{"compound": "EuCaMn4P4", "space_group": "P2/m", "system": "ε_biax = -0.8% in the (001) plane", "method": "DFT-PBE", "remark": "doubtful", "density of states N(E) averaged over approximately EF ± 0.2 eV [states/eV per atom]": 0.690, "spin polarization around the Fermi energy [%]": 24.72}
{"compound": "YSc2N3", "space_group": "C2/m", "method": "DFT-r2SCAN", "minimum first-shell distance around N [Å]": 2.274, "longest center-to-vertex distance in the N coordination polyhedron [Å]": 2.399}
{"compound": "IrAl", "space_group": "Pm-3m", "system": "at the lattice parameters of NiAl", "method": "CHGNet 0.3.0 (machine-learned potential)", "aggregate compressional wave velocity VP [km/s]": 6.551, "aggregate shear-wave velocity VS [km/s]": 2.916, "Debye temperature derived from elastic moduli [K]": 427.6}
{"compound": "GeSiN2O", "space_group": "Cc", "method": "MACE-MPA-0 (machine-learned potential)", "lowest optical phonon frequency at Γ (imaginary shown as negative) [1/cm]": 156.0}
{"compound": "Na2TaNbO6", "space_group": "R-3", "system": "-2% axial strain in the [0001] direction", "method": "DFT (LDA)", "theoretical direct band gap [eV]": 2.365}
{"compound": "MoWCo6", "space_group": "P-6m2", "method": "PET-OMat-S (machine-learned potential)", "Hill-averaged shear modulus GH [GPa]": 132.0, "aggregate Young's modulus Y (VRH) [GPa]": 335.1, "second-order elastic constant C11 [GPa]": 433.2, "second-order elastic constant C12 [GPa]": 166.0, "second-order elastic constant C13 [GPa]": 129.5, "second-order elastic constant C33 [GPa]": 460.3}
{"compound": "Cu2O", "space_group": "Pn-3m", "system": "+3% uniaxial strain along [111], other dimensions held", "method": "DFT-PBEsol", "average nearest-neighbor distance ⟨dNN⟩ [Å]": 1.858, "minimum first-shell distance around Cu [Å]": 1.858, "longest center-to-vertex distance in the Cu coordination polyhedron [Å]": 1.862}
{"compound": "ZrTi2Nb2N5", "space_group": "Imm2", "method": "PET-OMat-S (machine-learned potential)", "remark": "without LO-TO splitting", "highest optical phonon frequency at Γ [1/cm]": 556}
{"compound": "SiGe", "space_group": "P63/mmc", "method": "DFT-PBEsol", "D_calc [g/cm³]": 4.742, "average nearest-neighbor distance ⟨dNN⟩ [Å]": 2.605, "unit-cell parameter a [Å]": 3.760, "c-axis lattice parameter [Å]": 5.762, "shortest interatomic distance involving Si [Å]": 2.605}
{"compound": "Sc2AlP3", "space_group": "P-6m2", "method": "PET-OMAD-S (machine-learned potential)", "cell volume per atom [Å³/atom]": 17.8}
{"compound": "FePtNi2", "space_group": "Pmm2", "method": "DFT (LDA)", "density of states N(E) averaged over approximately EF ± 0.2 eV [states/eV per atom]": 0.950, "spin polarization around the Fermi energy [%]": -57.29, "largest atomic spin magnetic moment [μB]": 2.947}
{"compound": "Pb3Hg3S2Se4", "space_group": "P4mm", "method": "WC", "theoretical band gap [eV]": 0.00}
{"compound": "V4CN3", "space_group": "Pmmm", "method": "DFT-PBEsol", "cell volume per atom [Å³/atom]": 8.5}
{"compound": "Na2SiO3", "space_group": "Cmc21", "system": "ε_biax = +2.4% in the (010) plane", "method": "revPBE", "conduction-band effective mass [m_e]": 0.48}
{"compound": "LiNbO3-type MnTiO3", "expt.": "MnTiO3 (R-3): volume = 10.89 Å³/atom (diffraction)", "method": "MACE-MPA-0 (machine-learned potential)", "remark": "not the ground state", "cell volume per atom [Å³/atom]": 11.5}
{"compound": "TiHfGe2Si2", "space_group": "C2", "system": "at the lattice parameters of TiTaGe2Si2", "method": "DFT-PBEsol", "density of states N(E) averaged over approximately EF ± 0.2 eV [states/eV per atom]": 0.337}
{"compound": "TiSiO4", "space_group": "P2", "system": "-1.2% axial strain in the [010] direction", "method": "DFT-r2SCAN", "unit-cell parameter a [Å]": 5.253, "unit cell dimension b [Å]": 9.342, "c-axis lattice parameter [Å]": 5.910, "D_calc [g/cm³]": 2.404, "average nearest-neighbor distance ⟨dNN⟩ [Å]": 1.683, "minimum first-shell distance around O [Å]": 1.615}
{"compound": "FeLiOS", "space_group": "P4/nmm", "method": "DFT-r2SCAN", "remark": "not the ground state; doubtful: it includes the strain energy of another functional's geometry", "formation energy [eV per atom]": -1.00}
{"compound": "WMoTe4", "system": "ultrathin sheet", "method": "MACE-MPA-0+D3(BJ) (machine-learned potential)", "average in-plane Young's modulus of the sheet [N/m]": 71.02}
{"compound": "Sn3Si4Ge7", "space_group": "R3m", "system": "ε_biax = +1% in the (0001) plane", "method": "CHGNet 0.3.0 (machine-learned potential)", "remark": "doubtful: it relaxed to a cell whose proportions differ from the given one's by over 8%", "ΔE vs. the undeformed cell [meV atom⁻¹]": 0.854, "mean biaxial stress (tension positive) [GPa]": 0.474}
{"compound": "CuPt-ordered Ga2PAs", "system": "-1% axial strain in the [11-20] direction", "method": "DFT-PBE", "c-axis lattice parameter [Å]": 19.52, "D_calc [g/cm³]": 4.604, "average nearest-neighbor distance ⟨dNN⟩ [Å]": 2.406, "minimum first-shell distance around As [Å]": 2.447, "longest center-to-vertex distance in the As coordination polyhedron [Å]": 2.484, "average transverse strain [%]": 0.214}
{"compound": "In3GaO6", "space_group": "R3", "system": "under +2.25% shear between [0001] and [11-20]", "method": "PBE+D3(BJ)", "remark": "doubtful", "directionally averaged hole effective mass (harmonic mean) [m_e]": 1.743}
{"compound": "RbCuTiN2", "space_group": "P-4m2", "system": "uniaxial ε_[100] = +3%, ε⊥ = 0", "method": "DFT-r2SCAN", "directionally averaged hole effective mass (harmonic mean) [m_e]": 1.254, "ΔE vs. the undeformed cell [meV atom⁻¹]": 7.965, "uniaxial stress (tension positive) [GPa]": 5.205}
{"compound": "CaSnPbCl6", "space_group": "P312", "system": "-2.4% biaxial strain in the (0001) plane", "method": "DFT-PBE", "directionally averaged hole effective mass (harmonic mean) [m_e]": 0.918}